- SeSr2Te (P4/mmm): DFT (PBEsol) calculated density 4.780 g/cm^3, average distance from each atom to its closest neighbor 3.212 Å, average distance from Te to its 6 nearest neighbors 3.213 Å, average distance from Se to its 6 nearest neighbors 3.213 Å
- MoSe4V (P-6m2), substitutional bismuth on the molybdenum site (Bi(Mo)), 1 out of 4: DFT-LDA density of states within about 0.4 eV of the Fermi energy 0.675 states/eV per atom, total spin magnetic moment of the cell 0.000 μB, maximum local spin moment 0.000 μB
- HgS3SeZn3 (P3m1), neutral selenium interstitial (Se(i)), supercell size: 32 atoms, reference: pure elements: PET-OMat-S (machine-learned potential) ΔE_f 1.97 eV
- AlGa2InS6 (R3): PET-OMat-S (machine-learned potential) formation energy from the elements -0.61 eV per atom
- tetragonal LaVO4 (I41/amd), (110) surface, 7.9 Å film: DFT-LDA (remark: doubtful: it includes the strain energy of another functional's geometry) surface energy γ 0.89 J m⁻²
- Ge3Sn (C2/m), (110) surface, 11.9 Å film, hydrogen-capped: DFT (PBEsol) slab thickness between the outermost non-H nuclei 12.09 Å, smallest separation between two non-hydrogen atoms 2.449 Å
- Ca2HfS6Zr (R3): DFT (r2SCAN) (remark: doubtful: it includes the strain energy of another functional's geometry) mixing energy relative to CaZrS3 and CaHfS3 in the R32 structure -0.147 meV per atom
- 2H-MoTe2, atomically thin sheet, N = 2 layers: rVV10 CBM depth below vacuum 4.02 eV [expt.: MoTe2 (P63/mmc): electron affinity = 4.14 eV (film, 5.6 nm, UPS valence edge combined with the Tauc gap)]
- (010)-oriented marcasite-type OsP2 surface, t_film = 5.9 Å: hybrid DFT (HSE06) CBM depth below vacuum 4.67 eV
- Hf2S5Se3Zr2 (Cm), atomically thin sheet, N = 2 layers: DFT-LDA ionisation energy 6.02 eV
- (110)-oriented FeMnNi surface (Pmmm), t_film = 6.0 Å: DFT (PBEsol) (remark: doubtful) workfunction 5.08 eV
- TiPdSi2 (P21/m), (010) surface, 3.5 Å film: DFT (PBE) average distance from each atom to its closest neighbor 2.457 Å, film thickness t from the outermost nuclear positions 2.178 Å, shortest nearest-neighbor distance 2.321 Å
- Zn5S4Se (Cm), (010) surface, 7.7 Å film: DFT (PBE) CBM depth below vacuum 3.55 eV
- ZrPtSi2 (Pmc21), neutral Pt vacancy, 32-atom cell, from the pure elements: PET-OMat-S (machine-learned potential) (remark: doubtful: it relaxed to a cell whose proportions differ from the given one's by over 8%) ΔE_f 2.46 eV
- Si: hybrid DFT (HSE06) calculated min. direct gap 3.352 eV [expt.: smallest direct gap = 3.45 eV (diamond, single crystal, onset of direct transitions)]
- FeCu (P4/mmm), (110) surface, 7.0 Å film: RPBE density of states within about 0.2 eV of the Fermi energy 0.802 states/eV per atom, spin polarization around the Fermi energy -60.26 %, maximum local spin moment 2.811 μB
- Ag (Fm-3m): rev-vdW-DF2 ⟨v_F⟩ 14.23 10⁵ m/s
- AgBr4Sb (P2/m), neutral silver interstitial (Ag(i)), 24 atoms/cell: DFT-LDA calculated maximum bandgap in the neighbourhood of the Fermi energy 1.236 eV, calculated occupied-unoccupied gap 0.000 eV
- (10-10)-oriented NTa surface (P-62m), t_film = 10.5 Å: DFT (PBEsol) surface energy γ 3.72 J m⁻²
- MoS4Ta (P-6m2), substitutional yttrium on the tantalum site (YTa), 1 out of 4: DFT (PBE) (remark: doubtful: it includes the strain energy of another functional's geometry) substitution energy E_sub 0.49 eV
- ferroelectric LiNbO3, substitutional zirconium on the niobium site (ZrNb), 1 out of 8: DFT-LDA (remark: doubtful) total spin magnetic moment of the cell 1 μB, maximum local spin moment 0.097 μB
- Mg6SSeTe4 (C2/m), neutral tellurium vacancy (VTe) (site 2 of 2), 36 atoms/cell: DFT (PBEsol) mean outward NN displacement Δr around the defect -0.132 Å, greatest distance moved by any host atom 0.474 Å
- NbSSe, atomically thin sheet: DFT (PBE) (remark: doubtful: the average over energy may be far from the value at the Fermi level itself, and can even change the other way) density of states within about 0.4 eV of the Fermi energy 0.691 states/eV per atom
- (100)-oriented IrRu2 surface (Immm), t_film = 8.1 Å: DFT (PBE) workfunction 4.45 eV